Computed values

formula, space group, case, functional, remark, atomic volume [A^3/atom], measured
InScN2, "P4/mmm, tetragonal", -, PET-MAD-S 1.6 (machine-learned potential), -, 12.0, -
Ga2NP, "Cm, monoclinic", +0.5% strain applied along the [001] axis, PBEsol, -, 15.4, -
MgCuO2, "P3m1, trigonal", -, PBEsol, -, 11.5, -
MgGeSSe, "R3m, rhombohedral", -, PET-OMat-S (machine-learned potential), -, 20.8, -
D023 hafnium trialuminide, -, "biaxial ε_∥ = +1%, (110) plane", PBE, -, 17.5, -
CoNiSi4, "P4/mmm, tetragonal", -0.75% strain applied along the [100] axis, PBE, -, 13.0, -
β-mercurous molybdate, "P21/c, monoclinic", +1.6% strain applied along the [001] axis, rev-vdW-DF2, -, 18.2, -
AgGaSeTe, Cm, -1.6% uniaxial strain along [001], PET-MAD-S 1.6 (machine-learned potential), -, 23.1, -
LaB2, "P6/mmm, hexagonal", -, PET-MAD-S 1.6 (machine-learned potential), -, 13.7, -
Fe2MnAsO6, "R3, rhombohedral", -, PBE+U, -, 10.8, -
SnSi11, "P3m1, trigonal", "biaxial ε_∥ = -2.25%, (0001) plane", GFN1-xTB (tight binding), -, 22.0, -
WMoSSe3, "P3m1, trigonal", +1.6% strain applied along the [11-20] axis, MACE-MPA-0+D3(BJ) (machine-learned potential), -, 19.9, -
CaF2-type nickel disilicide, -, -, vdW-DF-C09, -, 13.3, volume 13.17 Å³/atom (diffraction)
Mn2CdZnO4, "P4/mmm, tetragonal", -, PBE, not the ground state, 11.7, -
InAu2Sb3, "P3m1, trigonal", -, PET-OMat-S (machine-learned potential), -, 31.0, -
NbTaC2, P4/mmm, -, PET-OMat-S (machine-learned potential), -, 11.3, -
Zr4Hf3N7, "C2/m, monoclinic", "biaxial ε_∥ = +1%, (001) plane", MACE-MPA-0 (machine-learned potential), -, 12.1, -
InGaAsSb, "Pmm2, orthorhombic", -, PBE+D4, -, 28.9, -
LaRu4P12, "Im-3, cubic", -, PET-MAD-S 1.6 (machine-learned potential), -, 15.6, -
La4YLuO9, "Cm, monoclinic", "biaxial ε_∥ = +0.5%, (100) plane", PBEsol, -, 15.0, -
cubic scandium nitride, -, -, PBEsol, -, 11.1, volume 11.39 Å³/atom (diffraction)
MnFeNi2, "I-4m2, tetragonal", -, CHGNet 0.3.0 (machine-learned potential), not the ground state, 11.4, -
K2CdSiSe4, "I-4, tetragonal", +1.5% strain applied along the [110] axis, PBE, -, 31.1, -
SrCaF4, "R-3m, rhombohedral", "biaxial ε_∥ = -1.5%, (0001) plane", PBEsol, -, 14.3, -